Simulation summary

## rhombohedral YLa3Ba3O9 (R3, No. 146)
WC results
theoretical direct band gap: 3.072 eV

## monoclinic Pb3SeTe2 (C2/c, No. 15)
M06-SX results
theoretical direct band gap: 1.134 eV

## rhombohedral TiAg3F7 (R3m, No. 160)
hybrid DFT (HSE06) results
theoretical direct band gap: 3.441 eV
median optical excitation energy: 9.718 eV

## rhombohedral LiNaGeTeO6 (R3, No. 146), +1% isotropic strain within the (0001) plane
hybrid DFT (HSE06) results
theoretical direct band gap: 5.207 eV
directionally averaged hole effective mass (harmonic mean): 4.580 mₑ
strain energy: 2.335 meV/atom
average in-plane stress (σ_xx + σ_yy)/2 (tensile > 0): 3.428 GPa

## orthorhombic ordered GaTe0.5Se0.5 (Ima2, No. 46), -1.5% isotropic strain within the (001) plane
GW (G0W0 from HSE06) results
theoretical direct band gap: 0.652 eV
measured: GaTe0.5Se0.5 (alloy, monoclinic, C2/m): band gap = 1.8 eV (nanostructure, photoluminescence)

## triclinic C7H7N5O2S (P-1, No. 2), at 1.5 GPa
HSEsol results
theoretical direct band gap: 4.744 eV

## tetragonal SnNa2MgS4 (P-42m, No. 111)
GW (G0W0 from r²SCAN) results
theoretical direct band gap: 3.643 eV

## monoclinic BiAs3Se6 (P21/m, No. 11), +0.75% isotropic strain within the (001) plane
B3LYP results
theoretical direct band gap: 1.729 eV

## rhombohedral LiSbO3 (R-3c, No. 167)
hybrid DFT (HSE06) results
theoretical direct band gap: 3.993 eV
directionally averaged hole effective mass (harmonic mean): 2.106 mₑ

## trigonal GeBi4STe6 (P-3m1, No. 164)
hybrid DFT (HSE06) results
theoretical direct band gap: 0.769 eV

## monoclinic GaAsAl4N2P4 (Cm, No. 8), lattice parameters set to InGaAl4N2P4 values
hybrid DFT (HSE06) results
theoretical direct band gap: 1.468 eV

## trigonal Cu2Mg2Ca3P4 (P-3m1, No. 164)
LDA+SOC results
theoretical direct band gap: 1.121 eV

## InAl2As3 (Imm2), -1% uniaxial strain along [001]
DFT (r2SCAN) results
theoretical direct band gap: 1.674 eV

## monoclinic Hg2Cd3MgTe6 (C2, No. 5)
hybrid DFT (HSE06) results
theoretical direct band gap: 1.237 eV

## C16H20S2 (P-1), at 4 GPa
HSE06+D3(BJ) results
theoretical direct band gap: 3.087 eV

## orthorhombic Hf2LaKO6 (Amm2, No. 38), at 2.5 GPa
HSE06@PBE results
theoretical direct band gap: 5.649 eV